DFT results

[r2SCAN] Sr₂Ca₂Cd₂As₂SbP (space group Cm): atomic volume = 27.7 Å³ per atom
[rev-vdW-DF2] PtZrSe₃Te (space group P3m1): atomic volume = 24.7 Å³ per atom
[r2SCAN] Al₃Ru₂ (space group P3̄m1): atomic volume = 15.3 Å³ per atom
[rVV10] TiSTe (space group P6̄m2), at p = 4.5 GPa: atomic volume = 21.4 Å³ per atom
[BLYP] MgScCuSn (space group F4̄3m): atomic volume = 20.3 Å³ per atom
[LDA] Ba₂LaTaO₆ (space group C2/m): atomic volume = 15.5 Å³ per atom
[r²SCAN+D3(BJ)-ATM] AgCuZn4 (space group C2/m): atomic volume = 13.8 Å³ per atom
[AM05] CsLiMgO₂ (space group C2/m): atomic volume = 15.4 Å³ per atom
[r²SCAN+D3(BJ)] MoNbS₂Se₂ (space group P6̄m2): atomic volume = 19.9 Å³ per atom
[TM] Fr2CuAgTiSe4 (space group C222): atomic volume = 28.9 Å³ per atom
[PET-MAD-S 1.6 (machine-learned potential)] Pb₄ZnS₄Te (space group Imm2): atomic volume = 33.3 Å³ per atom
[r²SCAN-L] Cu₂HfP₂ (space group P3̄m1): atomic volume = 15.3 Å³ per atom
[BEEF-vdW] Ta₂Nb₂AsN₃ (space group Pmm2), -0.8% (001) biaxial strain: atomic volume = 12.5 Å³ per atom
[PBEsol] Mo₂Si₃C₅ (space group R3m), -1% (0001) biaxial strain: atomic volume = 11.0 Å³ per atom
[r2SCAN] silver phosphide (space group Pmmn): atomic volume = 17.0 Å³ per atom
[HSE06] V₃Zn₆Al₂Ga (space group C2/m), at p = 4 GPa: atomic volume = 13.5 Å³ per atom
[OFR2] CaGa₂SiP₃N (space group Cm): atomic volume = 18.2 Å³ per atom
[AM05] Nb3In (space group Pm-3n), at 6 GPa: atomic volume = 17.5 Å³ per atom; vs experiment: Nb3In (Pm-3n) at ambient pressure: volume = 18.64 Å³/atom (diffraction)
[PBEsol] MnTe (space group F-43m): atomic volume = 30.4 Å³ per atom; vs experiment: MnTe (P63/mmc): volume = 24.89 Å³/atom (diffraction)
[WC] B19 MoRh: atomic volume = 14.4 Å³ per atom
[r²SCAN+rVV10] Bi2Te3-type indium(III) telluride: atomic volume = 30.9 Å³ per atom; vs experiment: In2Te3 (F-43m): volume = 35.18 Å³/atom (diffraction)
[r²SCAN+D3(BJ)] AuRhF₄ (space group Cmmm): atomic volume = 15.2 Å³ per atom
[HSE06] AgAu4Sn (space group F-43m): atomic volume = 19.8 Å³ per atom
[HSE03] AgCuNi₂O₄ (space group P6̄m2): atomic volume = 11.0 Å³ per atom